Computed values

crystal & symmetry & case & theory & remark & result & experiment \\
\hline
Au$_2$InGaO$_4$ & C2/m & - & PET-MAD-S 1.6 (machine-learned potential) & - & volume per atom 13 Å3/atom & - \\
Ge3Si3N8 & P-6 & +1.5% biaxial strain in the (0001) plane & GLLB-SC & - & average electron effective mass 0.34 m_e & - \\
Cu$_4$OS & P$\bar{4}$3m & under uniaxial strain of +2% in the [111] direction, other dimensions fixed & DFT-PBE & doubtful & applied uniaxial stress (σ > 0 for tension) 1.555 GPa & - \\
YSc7N8 & P2/m & -1.5% biaxial strain in the (001) plane & revPBE & - & calculated E$_g$ 0.0 eV & - \\
MgZn$_2$O$_3$ & P6$_3$mc & biaxially strained by +2% in the (10$\bar{1}$0) plane & DFT-PBE & - & volume per atom 13 Å3/atom & - \\
rock-salt AgCl & Fm$\bar{3}$m & biaxially strained by +1.5% in the (110) plane & GFN1-xTB (tight binding) & - & E(ε) − E(0) 1.433 meV atom⁻¹; mean in-plane stress (negative in compression) 0.702 GPa & - \\
Ti$_6$BSi$_2$ & P$\bar{6}$2m & (0001) biaxial strain, ε$_∥$ = +1.6%, ε$_⊥$ = 0 & WC & - & density of states within about 0.2 eV of the Fermi energy 0.650 states/eV per atom & - \\
Sr$_2$EuIn$_7$ & Cmcm & - & PBE+U & - & ΔH$_f$ -0.4 eV atom⁻¹ & - \\
cubic GeTe & - & - & DFT-PBE & - & unit cell dimension a 6.011 angstrom; crystallographic density D$_x$ 6.122 g/cm^3; mean nearest-neighbour (NN) spacing 3.006 angstrom & a = 6.01 Å (rocksalt), density = 6.14 g/cm³ (halite) \\
rock-salt SrO & - & at a pressure of 20 GPa & SevenNet-0+D3(BJ) (machine-learned potential) & without LO-TO splitting & highest Γ-point phonon frequency 303 cm-1 & SrO (Fm-3m) at ambient pressure: highest zone-centre phonon = 224.2 cm⁻¹ (TO mode) \\
Zr$_2$WTiO$_8$ & Pm & - & DFT-PBEsol & - & mean distance between the zirconium site and the 6 closest atoms 2.084 angstrom & - \\
β-Si$_3$N$_4$ & P6$_3$/m & biaxially strained by +2.4% in the (0001) plane & DFT-PBE & - & calculated E$_g$ (direct) 4.414 eV & unstrained Si3N4 (γ, spinel, Fd-3m): band gap = 5.05 eV (direct) \\